First-principles data

According to DFT (PBEsol), Ni2CoRuSi8 in Cm (under uniaxial strain of +1% in the [100] direction) has a lattice constant a of 12.88 Å, a lattice constant b of 3.791 Å, a lattice constant c of 6.632 Å, a density of 5.226 g/cm³, a mean distance to the nearest neighbour of 2.319 Å and a shortest distance from Co to its first shell of neighbours of 2.294 Å.
According to DFT (PBE), W2HfN3 in P2/m (P = 5 GPa) has a lattice constant a of 5.251 Å, a lattice constant b of 3.059 Å, a lattice constant c of 7.902 Å, a density of 15.39 g/cm³, a mean distance to the nearest neighbour of 2.155 Å and a shortest distance from Hf to its first shell of neighbours of 2.206 Å.
At the DFT (PBE) level, an isolated sheet of GeBiSbTe4 (+4% in-plane uniaxial strain perpendicular to the shortest lattice vector) shows a lattice constant a of 4.292 Å, a lattice constant b of 7.806 Å, a mean distance to the nearest neighbour of 3.020 Å, a height between the outermost atoms of 10.83 Å, a shortest distance from Te to its first shell of neighbours of 2.996 Å and a longest distance from Te to its first shell of neighbours of 3.278 Å.
As measured, unstrained Sc2H3P3O9 (P63/m) has a = 8.306, c = 7.697 Å (293 K, diffraction). At the DFT (PBE) level, Sc2H3P3O9 in P63/m (biaxially strained by +0.75% in the (0001) plane) shows a lattice constant a of 8.608 Å, a lattice constant c of 7.789 Å, a density of 2.192 g/cm³, a mean distance to the nearest neighbour of 1.551 Å, a shortest distance from Sc to its first shell of neighbours of 2.026 Å and a longest distance from Sc to its first shell of neighbours of 2.222 Å.
At the DFT (PBEsol) level, PdPt3SiGe3 in Pm (-0.8% biaxial strain in the (010) plane) shows a lattice constant a of 5.647 Å, a lattice constant b of 3.680 Å, a lattice constant c of 6.046 Å, a density of 12.39 g/cm³, a mean distance to the nearest neighbour of 2.466 Å and a shortest distance from Pd to its first shell of neighbours of 2.482 Å.
Experimentally, unstrained ZnO (hexagonal (6mm), P63mc) has a density of 5.68 g/cm³ (single crystal). At the DFT (PBE) level, BCT-zinc monoxide (under uniaxial strain of +2% in the [001] direction) shows a lattice constant a of 5.572 Å, a lattice constant c of 3.353 Å, a density of 5.192 g/cm³, a mean distance to the nearest neighbour of 1.977 Å, a shortest distance from Zn to its first shell of neighbours of 1.977 Å and a longest distance from Zn to its first shell of neighbours of 2.046 Å.
According to DFT (PBEsol), Ti2PbSrO6 in P4/mmm (biaxially strained by +1.5% in the (001) plane) has a lattice constant a of 3.963 Å, a lattice constant c of 7.738 Å, a density of 6.650 g/cm³, a mean distance to the nearest neighbour of 2.118 Å, a shortest distance from Pb to its first shell of neighbours of 2.796 Å and a longest distance from Pb to its first shell of neighbours of 2.802 Å.
According to DFT (r2SCAN), HfZr3N4 in C2/m has a lattice constant a of 10.72 Å, a lattice constant b of 3.225 Å, a lattice constant c of 5.605 Å, a density of 8.844 g/cm³, a mean distance to the nearest neighbour of 2.255 Å and a β of the conventional cell of 100.0 °.
At the DFT (PBEsol) level, GaIn3O6 in R32 shows a lattice constant a of 5.392 Å, a lattice constant c of 28.54 Å, a density of 7.074 g/cm³, a mean distance to the nearest neighbour of 2.053 Å, a shortest distance from In to its first shell of neighbours of 2.101 Å and a longest distance from In to its first shell of neighbours of 2.296 Å.
Experiment gives LaScO3 (Pnma) a = 5.791, b = 8.095, c = 5.68 Å (diffraction, on the paper's own axes). Experiment gives unstrained LaScO3 (perovskite, Pnma) a density of 5.786 g/cm³ (from unit-cell volume). At the DFT (PBEsol) level, orthorhombic lanthanum scandium oxide (biaxially strained by -2% in the (001) plane) shows a lattice constant a of 5.658 Å, a lattice constant b of 7.886 Å, a lattice constant c of 5.737 Å, a density of 6.017 g/cm³, a mean distance to the nearest neighbour of 2.132 Å and a shortest distance from Sc to its first shell of neighbours of 2.066 Å.
At the PBE+D3(BJ) level, MoW3Se8 in Pmm2 shows a lattice constant a of 3.280 Å, a lattice constant b of 12.77 Å, a lattice constant c of 5.682 Å, a density of 8.923 g/cm³ and a mean distance to the nearest neighbour of 2.533 Å.
At the DFT (LDA) level, titanium(I) fluoride (TiF) in P42/mmc (P = 10 GPa) shows a lattice constant a of 3.349 Å, a lattice constant c of 4.278 Å, a density of 4.628 g/cm³, a mean distance to the nearest neighbour of 1.987 Å and a mean distance from the F site to its 4 nearest neighbours of 1.987 Å.
According to DFT (PBE), Ge3Si3N8 in C2 (biaxially strained by +2.25% in the (010) plane) has a lattice constant a of 9.675 Å, a lattice constant b of 6.552 Å, a lattice constant c of 6.795 Å, a density of 4.474 g/cm³, a mean distance to the nearest neighbour of 1.790 Å and a shortest distance from N to its first shell of neighbours of 1.755 Å.
According to DFT (LDA), NiCo2FeB4 in Pm (biaxially strained by -1% in the (010) plane) has a lattice constant a of 3.831 Å, a lattice constant b of 3.059 Å, a lattice constant c of 5.006 Å, a density of 7.804 g/cm³, a mean distance to the nearest neighbour of 1.929 Å and a shortest distance from Co to its first shell of neighbours of 2.002 Å.
As measured, PtCr3 (Pm-3n) has a = 4.706 Å (A15). According to DFT (r2SCAN), A15 PtCr3 (starting from the Pm-3n structure) has a lattice constant a of 4.630 Å, a density of 11.75 g/cm³, a mean distance to the nearest neighbour of 2.383 Å and a shortest distance from Pt to another atom of 2.588 Å.
According to DFT (PBEsol), Hf3ZrO8 in Amm2 (+0.75% biaxial strain in the (010) plane) has a lattice constant a of 3.588 Å, a lattice constant b of 7.079 Å, a lattice constant c of 10.36 Å, a density of 9.524 g/cm³, a mean distance to the nearest neighbour of 2.058 Å and a shortest distance from Hf to its first shell of neighbours of 2.051 Å.
According to DFT (PBEsol), YLa5O9 in R3 has a lattice constant a of 6.691 Å, a lattice constant c of 17.98 Å, a density of 6.628 g/cm³ and a mean distance to the nearest neighbour of 2.354 Å.
At the DFT (PBEsol) level, MnW in Cmm2 shows a lattice constant a of 3.121 Å, a lattice constant b of 4.248 Å, a lattice constant c of 12.12 Å, a density of 14.81 g/cm³, a mean distance to the nearest neighbour of 2.482 Å and a shortest distance from W to another atom of 2.550 Å.
According to DFT (PBE), Ag4In2SnSb in Pmm2 (at 6 GPa) has a lattice constant a of 4.559 Å, a lattice constant b of 5.981 Å, a lattice constant c of 6.100 Å, a density of 9.001 g/cm³, a mean distance to the nearest neighbour of 2.896 Å and a shortest distance from Sn to its first shell of neighbours of 2.905 Å.
In experiments on ScB2 (P6/mmm), a = 3.146, c = 3.518 Å (hexagonal) and the density is 3.665 g/cm³ (AlB2 type, calculated from lattice constants, X-ray). At the DFT (PBEsol) level, AlB2-type scandium diboride in P6/mmm shows a lattice constant a of 3.126 Å, a lattice constant c of 3.484 Å, a density of 3.749 g/cm³, a mean distance to the nearest neighbour of 2.039 Å, a shortest distance from Sc to its first shell of neighbours of 2.509 Å and a longest distance from Sc to its first shell of neighbours of 2.509 Å.
As measured, Al2O3 (C2/m) has a = 11.795, b = 2.91, c = 5.621 Å (powder, diffraction structure refinement, on the paper's own axes). As measured, unstrained Al2O3 (θ, C2/m) has a density of 3.69 g/cm³. According to DFT (PBEsol), theta-aluminum(III) oxide (under uniaxial strain of -1% in the [001] direction) has a lattice constant a of 11.87 Å, a lattice constant b of 2.920 Å, a lattice constant c of 5.581 Å, a density of 3.604 g/cm³, a mean distance to the nearest neighbour of 1.789 Å and a shortest distance from O to its first shell of neighbours of 1.756 Å.
At the DFT (PBEsol) level, Sn2LaKO6 in I-42m (biaxially strained by -1.5% in the (001) plane) shows a lattice constant a of 5.573 Å, a lattice constant c of 8.370 Å, a density of 6.534 g/cm³, a mean distance to the nearest neighbour of 2.154 Å, a shortest distance from K to its first shell of neighbours of 2.708 Å and a longest distance from K to its first shell of neighbours of 3.485 Å.
According to PBE+D3(BJ), ZrHfSe2Te2 in Pm (under uniaxial strain of -2.4% in the [001] direction) has a lattice constant a of 6.386 Å, a lattice constant b of 3.818 Å, a lattice constant c of 6.420 Å, a density of 7.244 g/cm³, a mean distance to the nearest neighbour of 2.722 Å and a shortest distance from Hf to its first shell of neighbours of 2.635 Å.
At the PBE+D3(BJ) level, W2NbTaS4Se4 in P-6m2 (biaxially strained by -0.8% in the (0001) plane) shows a lattice constant a of 3.264 Å, a lattice constant c of 24.68 Å, a density of 7.916 g/cm³, a mean distance to the nearest neighbour of 2.495 Å, a shortest distance from Se to its first shell of neighbours of 2.531 Å and a longest distance from Se to its first shell of neighbours of 2.532 Å.